Computed values

revPBE+D3 predicts that YbAgGe (space group P-62m) has a spin magnetic moment μS on the ytterbium atom of 0.00 Bohr magnetons. Experiment gives it an ordered moment of 1.62 μB (for Yb, neutron diffraction).